Calculated properties

crystal & symmetry & system & measured & theory & remark & result \\
\hline
BaSiBr6 & Fm-3m & - & - & DFT-r2SCAN & doubtful & CBM effective mass 0.48 m0 \\
Sn2Cu5S7 & C2 & +1.2% (100) biaxial strain & unstrained Sn2Cu5S7 (C2): volume = 19.59 Å³/atom (293 K, diffraction) & CHGNet 0.3.0 (machine-learned potential) & - & volume 20.0 Å3/atom \\
Mn6In2N & P4/mmm & - & - & DFT (LDA) & - & magnetic moment per atom 2.00 μB per atom \\
MnCo2Ni9 & I4/mmm & I4/mmm-type order, 56% pairs of dissimilar atoms & - & MEAM (force field) & - & energy relative to the ordered P4/mmm structure 0.648 meV/atom \\
BaAgN & C2/c & - & - & DFT-r2SCAN & - & calculated lowest direct band-gap energy E_dir 0.601 eV \\
MgCu2TiS4 & I-4 & - & - & DFT-PBEsol & doubtful & directionally averaged hole effective mass (harmonic mean) 1.151 m0 \\
SOCl2 & P21/c & at a pressure of 2 GPa & - & HSE06+D3 & - & calculated energy band gap 4.99 eV \\
Cs2PbCl5Br & I4mm & - & - & mBEEF & doubtful & directionally averaged hole effective mass (harmonic mean) 1.844 m0 \\
C4H12F4O2Se2Sn2 & P-1 & at 1.5 GPa & - & r2SCAN+D3(BJ) & - & directionally averaged hole effective mass (harmonic mean) 1.951 m0 \\
Ge3Si & P21/m & +1% biaxial strain in the (001) plane & - & DFT (LDA) & - & volume 21.5 Å3/atom \\
MnFeGe & P63/mmc & at a pressure of 9 GPa & - & DFT-PBEsol & - & magnetic moment per atom 0.87 μB per atom \\
SiF4 & C2/c & +1% (001) biaxial strain & - & HSE06+D3 & - & longest F–neighbour distance in the first coordination sphere 1.564 angstrom; strain component in the direction normal to (001) -0.742 % \\
Nb3CoBi & P21/m & - & - & DFT-HSE06 & - & calculated energy band gap 0.00 eV \\
LuSc2ZnN & P4/mmm & - & - & DFT-HSE06 & - & incompressibility 107 GPa \\
Zr3Ga4 & Immm & - & - & PET-OMat-S (machine-learned potential) & - & formation enthalpy -0.56 eV per atom \\
C3ClN & P21/m & at a pressure of 3 GPa & - & HLE16 & - & CBM effective mass 1.68 m0 \\
MgAgAlSe3 & Cm & -3% uniaxial strain along [010], other dimensions held & - & GW (G0W0 from HSE06) & - & calculated lowest direct band-gap energy E_dir 2.536 eV \\
Ba2HfO4 & I4/mmm & -0.5% (110) biaxial strain & - & DFT-PBEsol & - & wavenumber of the lowest-lying optical phonon at the Brillouin zone centre (negative if imaginary) 83.33 cm⁻¹; average ε_∞ 4.453; direction-averaged n(0) 2.110 \\
hexagonal La2O2S & - & [1-100] axis strained uniaxially by -3% & - & rVV10 & - & calculated energy band gap 2.73 eV \\
MoFe4Au & F-43m & - & - & PBEsol+DMFT & - & largest persistent d-electron local moment in the paramagnet 1.160 μB; maximum short-time (τ = 0) d-shell moment 2.073 μB; quasiparticle mass renormalisation 2.729 \\
BaCu3O4 & Cmmm & -1.5% uniaxial strain along [100] & - & DFT-r2SCAN & doubtful: the run may have ended in a false, metastable or unconverged electronic or spin state & magnetic moment per atom 0.00 μB per atom \\
Al4N2AsSb & Pmm2 & - & - & DFT-HSE06 & - & volume 16.4 Å3/atom \\
KLiTeBr4Cl2 & C2 & - & - & MACE-MPA-0+D3(BJ) (machine-learned potential) & - & volume 31.4 Å3/atom \\
MoW2Al6 & C222 & at a pressure of 6 GPa & - & DFT-HSE06 & - & calculated energy band gap 0.00 eV \\
Ca3Ag3SbP2 & P-6 & - & - & PET-MAD-S 1.6 (machine-learned potential) & - & G_H 36.82 GPa; E_VRH 92.18 GPa; elastic stiffness constant C11 108.1 GPa; elastic stiffness constant C12 40.38 GPa; elastic stiffness constant C13 37.08 GPa; elastic stiffness constant C33 111.9 GPa \\
FeB2 & P6/mmm & - & a = 3.045, c = 3.035 Å (diffraction) & DFT-PBEsol & - & crystallographic density D_x 6.077 g cm⁻³; mean NN distance 1.900 angstrom; lattice parameter a 3.033 angstrom; c lattice constant 2.656 angstrom; mean bond length between the Fe site and its 12 nearest neighbours 2.198 angstrom \\
Ba2Al2O5 & P4/mmm & - & - & DFT-HSE06 & - & elastic stiffness constant C33 262.1 GPa; elastic stiffness constant C44 85.67 GPa; VRH Poisson's ratio 0.269 \\
Fe3Pd3Pt2Ni2 & Pm & - & - & EAM (force field) & - & wavenumber of the lowest-lying optical phonon at the Brillouin zone centre (negative if imaginary) 66.25 cm⁻¹ \\
Ag2NiSnS4 & I-4 & - & - & DFT-r2SCAN & doubtful: the run may have ended in a false, metastable or unconverged electronic or spin state & electronic density of states near the Fermi level (within about 0.4 eV) 0.393 states/eV per atom; maximum zone-centre phonon frequency ω_max of the modelled cell 485.4 cm⁻¹; maximum site-projected spin moment 1.215 μB \\
Pb5SSeTe3 & R3m & - & - & SCAN+rVV10 & doubtful: it includes the strain energy of another functional's geometry & formation enthalpy -0.25 eV per atom \\
Fe2Sb3 & R-3c & -0.75% (0001) biaxial strain & - & DFT-PBEsol & - & strain component in the direction normal to (0001) 0.840 % \\
Cs2CaZn2S4 & C2/m & [010] axis strained uniaxially by -1% & - & DFT-PBEsol & - & CBM effective mass 0.28 m0 \\